Task: estimate the HSE06+D3 result for CdCu$_{2}$Se$_{3}$SnTe (Cm, #8).
Answer: net spin moment 0.00 μB per atom

Q: What does DFT (r2SCAN) give for Ag$_{8}$Al$_{3}$ (C2/m, #12)?
A: The crystal density is 8.60 g/cm³, the E$_{hull}$ (compound itself excluded from the hull) is 28 meV per atom, the cohesive energy per atom is 3.10 eV atom⁻¹ and the DOS at E$_{F}$ is 0.27 per eV per atom.

Q: What does hybrid DFT (HSE06) give for chalcopyrite silver gallium selenide?
A: The atomic volume is 25.1 A^3/atom.
In experiments on it, the volume is 24.26 Å³/atom (diffraction).

Q: What does the study of adsorption in HSE06 (starting from r2SCAN's structures) give for the (01-12) facet of nordenskiöldine (B$_{2}$CaO$_{6}$Sn)?
A: The ΔE$_{ads}$(OH) at the HSE06 level is 1.62 eV.

Q: What does r2SCAN+U give for the (10-10) surface of BaMn2Fe4O11 (P63/mmc) (remark: may be polar)?
A: The surface formation energy is 1.44 J m-2.

Task: estimate the DFT (r2SCAN) result for AsNbTc$_{2}$ (Fm-3m, #225).
Answer: atomic volume 14.9 A^3/atom

Task: estimate the DFT (r2SCAN) result for the (100) surface of ZrNi4Sn (F-43m).
Answer: surface formation energy 1.77 J m-2

Task: estimate the r2SCAN+rVV10 result for Ba$_{3}$O$_{6}$Sc$_{2}$ (I4/mmm, #139).
Answer: ΔH$_{f}$ -3.39 eV atom⁻¹

Q: What does DFT (r2SCAN) give for rubidium ozonide (P2$_{1}$, #4)?
A: The rigidity modulus is 9 GPa and the E-modulus is 23 GPa.

Q: What does DFT (r2SCAN) give for the (010) surface of KSnO2 (P-1)?
A: The surface formation energy is 0.15 J m-2.

Task: estimate the r2SCAN+rVV10 result for C$_{3}$H$_{4}$O$_{2}$N$_{2}$ (C2/c, #15).
Answer: crystal density 1.79 g/cm³, E$_{hull}$ (compound itself excluded from the hull) 94 meV per atom and cohesive energy per atom 4.87 eV atom⁻¹

Q: What does PBEsol+U+V give for CoO2 (C2/m) (element: Co)?
A: The average U value from linear response theory is 9.25 eV, the average metal–ligand intersite Hubbard V from linear response is 1.54 eV and the d-projected weight at the valence-band maximum (VBM) within PBEsol+U+V is 5 %.

Task: estimate the DFT (r2SCAN) result for CoNi$_{2}$Ti (Cmcm, #63).
Answer: rigidity modulus 102 GPa and E-modulus 262 GPa

Q: What does DFT (r2SCAN) give for Ge$_{2}$Pt$_{7}$Zn (I4/mmm, #139)?
A: The rigidity modulus is 58 GPa and the E-modulus is 159 GPa.

Q: What does DFT (r2SCAN) give for defect chalcopyrite manganese gallium selenide (gap: HSE06, wavelength: 589, thickness: 500)?
A: The computed Kane parameter E$_{p}$ for the transition across the lowest direct bandgap is 1.81 eV.

Q: What does hybrid DFT (HSE06) give for NaGdGeO4 (Pnma)?
A: The computed E$_{g}$ (direct) is 5.54 eV and the computed electronic band gap E$_{g}$ with SOC included is 5.42 eV.

Task: estimate the r2SCANh result for KNbS2 (P63/mmc).
Answer: computed electronic band gap 1.40 eV

Task: estimate the hybrid DFT (HSE06) result for Ba4Sb2O (I4mm).
Answer: computed electronic band gap 1.17 eV

Task: estimate the a calculation of effective masses (r2SCAN on HSE06+D3's structure, without spin-orbit coupling) result for Bi$_{2}$In$_{4}$Se$_{9}$ (P2$_{1}$/m, #11).
Answer: m*$_{DOS}$,e 0.44 mₑ, DOS effective mass m$_{d}$* for holes 2.56 mₑ, average hole effective mass 1.21 mₑ, minimum energy separation to the next conduction band for states near the CBM 0.16 eV, electron effective mass in the lightest direction 0.19 mₑ and largest principal electron effective mass (r²SCAN) 0.44 mₑ

Task: estimate the hybrid DFT (HSE06) result for Ba$_{2}$BiO$_{6}$Y (R-3, #148).
Answer: computed electronic band gap 3.80 eV

Q: What does DFT (r2SCAN) give for RaPt5 (P6/mmm)?
A: The average formation energy E$_{f}$ for a vacancy set is 1.10 eV.

Q: What does r2SCAN+rVV10 give for the (011) facet of calcium thiogallate (Cccm, #66)?
A: The IP is 6.79 eV.

Task: estimate the r2SCAN+rVV10 result for the (310) surface of gamma-Ti3O5 (C2/c).
Answer: work function φ 3.70 eV

Q: What does r2SCAN+U give for NiV2O6 (P-1)?
A: The ΔG(*OH) is 2.58 eV, the oxygen evolution overpotential η is 1.35 V, the ΔG(OH* → O*) is 2.36 eV and the abs(ΔG_O* − ΔG_OH* − 1.6 eV) is 0.76 eV.

Q: What does r2SCAN+rVV10 give for EuNO$_{4}$ (Aem2, #39)?
A: The ΔH$_{f}$ is -1.60 eV atom⁻¹.

Q: What does DD-r2SCANH with spin-orbit coupling give for Cd$_{2}$Te$_{3}$Zn (Cc, #9)?
A: The computed electronic band gap is 1.70 eV.

Q: What does DFT (r2SCAN) give for BaSi4O9 (P-6c2)?
A: The crystal density is 3.80 g/cm³, the E$_{hull}$ (compound itself excluded from the hull) is 9 meV per atom and the cohesive energy per atom is 6.41 eV atom⁻¹.

Q: What does hybrid DFT (HSE06) give for AgCu$_{3}$O$_{32}$Rh$_{4}$S$_{8}$ (C2/m, #12)?
A: The computed electronic band gap E$_{g}$ with SOC included is 1.99 eV, the crystal density is 3.87 g/cm³ and the E$_{hull}$ (compound itself excluded from the hull) is 36 meV per atom.

Task: estimate the r2SCAN+rVV10 result for SrCdSb (C2/m).
Answer: compression modulus 40 GPa

Task: estimate the r2SCAN+rVV10 result for AgCd$_{2}$InS$_{2}$Se$_{2}$ (Cm, #8).
Answer: compression modulus 54 GPa

Task: estimate the r2SCAN with spin-orbit coupling result for MgCd3Te4 (Amm2).
Answer: r2SCAN spin splitting at the conduction band minimum 0.000 meV, linear spin-splitting coefficient at the conduction band minimum (r2SCAN) 0.06 eV Å, proportion of Rashba-type spin texture at the CB edge calculated with r²SCAN 100 %, uniaxial spin fraction at the CB edge (r2SCAN) 56 %, overall single-axis fraction of the CBM spin texture (r2SCAN) 56 % and valence-band-edge valley splitting calculated with r²SCAN 0.000 meV

Task: estimate the DFT (r2SCAN) result for a neutral vacancy on the N sublattice in Al$_{3}$NZr$_{3}$ (Fd-3m, #227).
Answer: M$_{tot}$(with vacancy) − M$_{tot}$(pristine) 0.00 μB